| crystal | space group | case | functional | remark | result | expt. |
|---|---|---|---|---|---|---|
| CuCr4VS8 | F-43m | -3% (001) biaxial strain | PBE | not the ground state | cell volume per atom 17 Å³/atom | - |
| InGaP2 | R3m | on the lattice of InGaAs2 | PBEsol | - | minimum optical phonon frequency ω_min at the Γ point (imaginary modes negative) 68.60 1/cm | - |
| InGa3Al2As6 | P3m1 | - | r2SCAN | - | cell volume per atom 24 Å³/atom | - |
| rhombohedral BaTiO3 | R3m | -1.5% biaxial strain in the (0001) plane | PBE | - | calculated E_g 2.5 eV | BaTiO3 (P4mm): band gap = 3.3 eV (n-type) |
| CsLiMoSe4 | F-43m | - | PBEsol | - | calculated density 2.855 g cm⁻³; average nearest-neighbor distance ⟨d_NN⟩ 2.629 Å; a-axis lattice constant 10.87 Å; mean distance between the selenium site and the 2 closest atoms 2.353 Å | - |
| spinel zinc gallium oxide | Fd-3m | uniaxial strain ∥ [111]: +2.4% | AM05 | - | calculated E_g 2.3 eV | - |
| Gd2Tl15Ge2 | R-3m | - | PBE+U | - | magnetization M 0.0 Bohr magnetons per atom | - |
| Ba4Ti3O10 | Cmce | -1.2% uniaxial strain along [010] | rigid-ion Morse (force field) | - | cell volume per atom 14 Å³/atom | - |
| ordered AlSe0.75S0.25 | P3m1 | with the lattice vectors of Ga4Se3S | LDA | - | calculated E_g 0.7 eV | - |
| Sr2ZnBi2 | Ibam | uniaxial strain ∥ [001]: +1.2% | r2SCAN | doubtful | DOS within ~0.2 eV of E_F 0.037 states/eV per atom | - |
| bismuth antimonate (BiSbO4) | P-4m2 | under an applied pressure of 8 GPa | PBE | - | volume change -6.232 % | - |
| NbW2Mo2 | Fmmm | - | PET-MAD-S 1.6 (machine-learned potential) | - | E_form 0.0 eV atom⁻¹ | - |
| Ta2W3N5 | Cm | -1.5% (010) biaxial strain | MACE-MPA-0 (machine-learned potential) | - | cell volume per atom 10 Å³/atom | - |
| Zr2CrB2 | P4/mbm | NM calculation | PBE | - | cell volume per atom 13 Å³/atom | - |
| Sb2Te2S | R3m | - | PBE+D3(BJ) | - | average electron effective mass 0.15 m0 | - |
| Ti2GeO3 | P-6m2 | - | PW91 | - | calculated E_g 0.0 eV | - |
| fluorite-type stannic oxide | - | with the lattice vectors of ZrO2 | LDA | - | average electron effective mass 0.13 m0 | unstrained SnO2 (P42/mnm): electron mass = 0.3 m_e (density-of-states) |
| ScGe2SbTe5 | P3m1 | - | GLLB-SC | - | calculated E_g 0.7 eV | - |
| WVS2Se2 | P3m1 | - | PBE+D3(BJ) | - | DOS within ~0.4 eV of E_F 0.311 states/eV per atom; spin polarization near E_F -21.59 %; maximum spin magnetic moment on a single atom 0.757 μ_B | - |
| AgSbTi2O6 | R3 | -2.25% (0001) biaxial strain | PBEsol | - | average electron effective mass 1.18 m0 | - |
| TiWO5 | Pm | - | r2SCAN+rVV10 | - | m_h* (harmonic average over directions) 1.929 m0 | - |
| TaWMoRu | F-43m | +3% biaxial strain in the (001) plane, other dimensions held | PBEsol | - | average nearest-neighbor distance ⟨d_NN⟩ 2.771 Å; d_min(Ta–first shell) 2.771 Å; distance from tantalum to the furthest atom in its first coordination sphere 2.771 Å | - |
| NdAuPb | P63/mmc | - | WC | - | DOS within ~0.2 eV of E_F 4.068 states/eV per atom; spin polarization near E_F 89.73 %; maximum spin magnetic moment on a single atom 3.427 μ_B | - |
| LiMgAuSn | F-43m | - | PBEsol | - | cell volume per atom 18 Å³/atom | volume = 16.89 Å³/atom (diffraction) |
| WMo3Te8 | Imm2 | -0.5% biaxial strain in the (010) plane | rev-vdW-DF2 | - | strain energy per atom 0.647 meV per atom; average in-plane stress (tensile positive) -0.761 GPa | - |
| A15 V3Ir | - | - | LAK | - | E_form -0.6 eV atom⁻¹ | - |
| TaNb2C3 | P-3m1 | - | LDA | - | DOS within ~0.2 eV of E_F 0.344 states/eV per atom | - |
| NbSiC2 | Cm | - | SevenNet-0 (machine-learned potential) | - | minimum optical phonon frequency ω_min at the Γ point (imaginary modes negative) 55.43 1/cm | - |
| diamond (carbon) | - | shear strain of +3.6% between the [110] and [001] directions | PBE | - | calculated E_g 4.0 eV | unstrained C (diamond, Fd-3m): band gap = 5.4 eV (300 K) |
| TaNb2CN2 | P3m1 | +0.5% (0001) biaxial strain | PBEsol | - | strain perpendicular to the (0001) plane -0.160 % | - |
| NaAlTe2 | Amm2 | - | r2SCAN+D3(BJ)-ATM | - | E_form -0.6 eV atom⁻¹ | - |
| YCd4SbO4 | P4/mmm | at 2.5 GPa | PBE | - | volume change -3.046 % | - |